Computed values

Formula, Space group, System, Theory, Remark, Result, lab value
ordered Sn₀.₁Ge₀.₃Si₀.₆, I4̄m2, "point defect Ga_{Si} (next to 2 Ge and 2 Si), 1 of 30 replaced", r2SCAN+rVV10, doubtful, ΔE_sub 0.2 eV, -
chalcopyrite ZnSiAs2, I-42d, "Pb substituting for Zn, 1 in 10", HSE, -, calculated maximum gap around the Fermi energy 0.811 eV; calculated ε(lowest unoccupied) − ε(highest occupied) 0.753 eV, "undoped ZnSiAs2 (chalcopyrite, I-42d): band gap 1.7 eV (300 K, direct)"
Hf2Ni4ZnAl, P-3m1, "(10-10) surface, 3.5 Å film", HSE, -, calculated energy gap 0.0 eV, -
Bi₂Pd₃S₂, I2₁3, "neutral point defect Pdᵢ, calculated in a cell of 28 atoms", LDA, -, "near-Fermi-level density of states (DOS, window half-width ≈ 0.4 eV) 0.289 states/eV per atom", -
Cd₂Hg₂SeTe₃, Pmm2, "neutral point defect v_{Te} (site 1 of 2), pure-element reservoirs, 32-atom supercell", HSE, -, formation energy E_f 2.0 eV, -
(100) C₂Mg surface, P4₂/mnm, t_film = 7.8 Å, HSE, -, electron affinity (EA) 3.5 eV, -
Mo₃TaW₈, C2/m, "neutral point defect Ta_{Mo} (next to 2 Mo and 6 W), calculated in a cell of 36 atoms", HSE, -, "near-Fermi-level density of states (DOS, window half-width ≈ 0.4 eV) 0.341 states/eV per atom", -
Ru5Rh7, P2/m, "neutral Rh vacancy (next to 10 Rh and 2 Ru), 24-atom cell, Ru-rich", HSE, doubtful: it includes the strain energy of another functional's geometry, formation energy E_f 2.5 eV, -
AgBaPdZn, -, "(11-20) film, approximately 9 Å thick, with Cu on the outermost Ag sites", r²SCAN, -, workfunction 3.0 eV, -
(100) BaCoMnP₂ surface, I4̄m2, t_film = 5.7 Å, GGA-PBEsol, -, calculated energy gap 0.0 eV, -
GaSb, P4₂/mnm, -, r²SCAN, -, cell parameter a 7.495 Å; unit cell dimension c 4.340 Å, -
(110) BaH₄Mg surface, Cmcm, t_film = 7.9 Å, MS-B86bl, -, ionization energy 3.5 eV, -
GeO₈Si₂Sn, P2, "neutral point defect v_{Si} (site 2 of 2), calculated in a cell of 24 atoms", HSE, -, mean radial displacement of the defect's first coordination shell (positive outward) 0.116 Å; greatest distance moved by any host atom 0.237 Å, -
Sc4Zr, I4/m, -, r2SCAN+SOC, -, "near-Fermi-level density of states (DOS, window half-width ≈ 0.2 eV) 1.374 states/eV per atom", -
MgPd₄Sn₂Sr, R3̄m, -, GGA-PBEsol, -, formation energy from the elements -0.7 eV atom⁻¹, -
Al₄Mo₂Sc, I4/mmm, "neutral point defect Cᵢ, calculated in a cell of 28 atoms", HSE, -, "near-Fermi-level density of states (DOS, window half-width ≈ 0.4 eV) 0.318 states/eV per atom", -
K2MgGeS4, I-42m, "(100) surface, 11.4 Å film", HSE, -, ionization energy 6.8 eV, -
Ag₂Cu₃Hg₂Pt, Pmmm, -, SevenNet-0 (machine-learned potential), -, bulk modulus 121 GPa, -
ordered GaAs₀.₁₂₅Sb₀.₈₇₅, P2, "neutral point defect v_{Sb} (site 1 of 3), calculated in a cell of 32 atoms", r²SCAN, -, mean radial displacement of the defect's first coordination shell (positive outward) -0.551 Å; greatest distance moved by any host atom 0.749 Å, -
Ca₃N, P6₃/mcm, -, HSE, -, "near-Fermi-level density of states (DOS, window half-width ≈ 0.4 eV) 0.393 states/eV per atom", -
Co₃V, -, "(0001) film, slab thickness of about 14 Å", GGA-PBEsol, doubtful, magnetic moment per atom 0.3 μB per atom, -
BeZn3S2Se2, R3m, "(11-20) surface, 5.7 Å film", HSE, -, electron affinity (EA) 3.3 eV, -
(010) AuRbS₂Se surface, C2/c, t_film = 12.4 Å, sX-LDA, -, electron affinity (EA) 2.8 eV, -
MoNb₄, I4/m, -, GGA-PBEsol, -, second-order elastic constant C33 300.7 GPa; second-order elastic constant C44 24.95 GPa; isotropic Poisson ratio (VRH) 0.404; longitudinal sound speed in the polycrystalline material 5.256 km s⁻¹; transverse elastic wave velocity in the polycrystal 2.106 km s⁻¹; Debye temperature from elastic wave velocities 276.2 K, -
(100) Ba₂Bi₂Sn surface, P4/mbm, t_film = 12.6 Å, PET-OMAD-S (machine-learned potential), "doubtful: the cells may differ in a second way, such as a distortion that only some of them made, so their differences needn't come from the stated change", surface energy σ 0.4 J m⁻², -
Al₂As₂In₆PSb₅, Imm2, -, PET-OMAD-S+D3(BJ) (machine-learned potential), -, longitudinal sound speed in the polycrystalline material 3.879 km s⁻¹; transverse elastic wave velocity in the polycrystal 2.000 km s⁻¹; Debye temperature from elastic wave velocities 216.4 K, -
(112̄0) ordered InAs₀.₂Sb₀.₈ surface, R3̄m, t_film = 4.2 Å, HSE, -, workfunction 4.6 eV, -
FeMoO4Cl, P4/nmm, -, r2SCAN+rVV10, not the ground state, cell volume per atom 17 A^3/atom, volume 16.24 Å³/atom (diffraction)
HfCuGe2, P4/nmm, "(100) surface, 9.4 Å film", LDA, doubtful: it includes the strain energy of another functional's geometry, surface energy σ 2.0 J m⁻², -
CaNi2Cu4, I4/mmm, "(101) surface, 7.6 Å film", HSE, -, workfunction 4.3 eV, -
(112̄0) Ga₂PdSr surface, R3̄m, t_film = 10.8 Å, GGA-PBEsol, -, workfunction 3.7 eV, -
V2MoAu, P4/mmm, "(110) surface, 8.8 Å film", GGA-PBEsol, -, "near-Fermi-level density of states (DOS, window half-width ≈ 0.2 eV) 1.104 states/eV per atom", -